Simulation summary

With DFT (PBEsol), we obtain for Al1 C1 V2 (space group R3m) a formation energy per atom of -0.57 eV atom⁻¹. In the lab, Al1 C1 V2 (P63/mmc) shows a formation enthalpy of -188 kJ/mol (give or take 0.037, at 298 K, from a reaction's equilibrium temperature).

With r2SCAN+D3(BJ)-ATM, we obtain for the (11-20) surface of delafossite ScCuO2 (space group R-3m) (9.6 Å film) a γ<sub>surf</sub> of 1.35 J/m².

With PBEsol+SOC, we obtain for the Ca2 Mn1 N3 (001) surface (space group P-1) (5.8 Å thick layer) a highest spin moment of any atom of 0.694 Bohr magnetons and a magnitude of the largest atomic orbital magnetic moment of 0.005 Bohr magnetons.

With DFT (PBEsol), we obtain for Bi substituting for Te in Zn4Se3Te (space group Amm2) (1 in 4) a ΔE<sub>sub</sub> of 1.98 eV.